crystal	symmetry	system	theory	remark	average volume per atom [Å³ per atom]	measured
SiTi	Fm3̄m, no. 225	-	r²SCAN	-	16.5	-
AlGa₇P₂As₆	R3, no. 146	-1.2% (0001) biaxial strain	GFN1-xTB (tight binding)	-	21.1	-
La2FeAlO6	Fm-3m	at 7.5 GPa	GGA-PBEsol	doubtful	10.4	-
CuP2BiSe6	P-31c	-	MACE-MPA-0+D3(BJ) (machine-learned potential)	-	24.3	volume 24.57 Å³/atom (293 K, diffraction)
HgLi	P6̄m2, no. 187	-	GGA-PBE	-	20.6	HgLi (Pm-3m): volume 17.76 Å³/atom (diffraction)
Ge2InGa3S8	C222	-	SevenNet-0 (machine-learned potential)	-	20.9	-
SnWS₄	Cmmm, no. 65	-	GGA-PBE	-	22.1	-
V₂Ti₂HfN₅	R3m, no. 160	+1.6% (0001) biaxial strain	GFN1-xTB (tight binding)	-	8.9	-
WSiC2	P3m1	-	PET-OMat-S (machine-learned potential)	-	11.7	-
CsCl-type LiAu	Pm-3m	-	GGA-PBE	-	15.3	-
Li2TaVO6	R-3	-	PET-OMat-S (machine-learned potential)	-	10.2	-
Ni₃Co₂Si₁₀	I4/mmm, no. 139	-	MACE-MPA-0 (machine-learned potential)	-	13.2	-
Ga₂NAs	Cm, no. 8	+0.5% (001) biaxial strain	MACE-MPA-0 (machine-learned potential)	-	17.3	-
IrTe2	P-3m1	+0.75% biaxial strain in the (11-20) plane	r²SCAN+D3(BJ)	-	24.4	unstrained IrTe2 (C2): volume 23.77 Å³/atom (100 K, diffraction)
TaZrC₂	R3̄m, no. 166	-	revPBE	-	12.1	-
Sn₃WS₈	R3̄m, no. 166	-2.4% (0001) biaxial strain	GGA-PBE	-	23.3	-
SnSiO4	P2	-1.6% biaxial strain in the (100) plane	PBE+D3(BJ)	-	13.5	-
Mn₂HfSr₃O₉	P4/mmm, no. 123	-	GGA-PBE	not the ground state	12.4	-
NiPtFeMn	Pmmm, no. 47	-	SevenNet-l3i5 (machine-learned potential)	-	12.7	-
Al₃GaInAs₅	R3m, no. 160	+1.5% (0001) biaxial strain	GFN1-xTB (tight binding)	-	23.3	-
MoTiSr₂O₆	I4/m, no. 87	-	GGA-PBEsol	-	12.1	-
Sc2InN3	P-3m1	+3% biaxial strain in the (0001) plane	DFT-LDA	-	11.8	-
Co8CN	Fm-3m	-	GGA-PBE	-	10.4	-
Ti₅Ge₃	P6₃/mcm, no. 193	+2% (0001) biaxial strain	MACE-MPA-0 (machine-learned potential)	-	16.8	unstrained Ti5Ge3 (P63/mcm): volume 16.06 Å³/atom (diffraction)
ordered Cd₀.₈Hg₀.₂Se	I4̄m2, no. 119	+2% (100) biaxial strain	Stillinger-Weber (force field)	-	28.5	-
Nb4AsP3	C2	+2.4% biaxial strain in the (001) plane	PET-OMat-S (machine-learned potential)	-	17.2	-
ScAlO3 perovskite	Pnma	-2.4% biaxial strain in the (001) plane	PET-MAD-S 1.6 (machine-learned potential)	-	9.0	unstrained ScAlO3 (Pnma): volume 9.30 Å³/atom (diffraction)
ordered Hg₀.₅Zn₀.₅Te	R3m, no. 160	-	PET-OMAD-S (machine-learned potential)	-	31.2	-
TiZrBa₂O₆	P4/mmm, no. 123	-0.75% (001) biaxial strain	rigid-ion Morse (force field)	-	13.6	-
VCl2	C2/m	+2.25% biaxial strain in the (001) plane	PBE+D3(BJ)	-	20.7	-
SnZrTe₄	P3m1, no. 156	-	rev-vdW-DF2	-	31.7	-
rocksalt TiN	Fm3̄m, no. 225	+3% uniaxial deformation along [001]	MEAM (force field)	-	9.7	unstrained TiN (Fm-3m): volume 9.51 Å³/atom (diffraction)